{"compound": "TmPt2", "space_group": "Fd-3m", "experimental value": "volume 17.97 Å³/atom (diffraction)", "method": "B3LYP", "volume [Å³/atom]": 19.0}
{"compound": "B2 thallium chloride", "experimental value": "volume 29.68 Å³/atom (diffraction)", "method": "HSE06+D3", "remark": "D3 may have made this false", "volume [Å³/atom]": 27.3}
{"compound": "PdCrO2", "space_group": "R-3m", "method": "optB86b-vdW", "volume [Å³/atom]": 11.0}
{"compound": "CeOs4P12", "space_group": "Im-3", "method": "revPBE+D3", "volume [Å³/atom]": 15.0}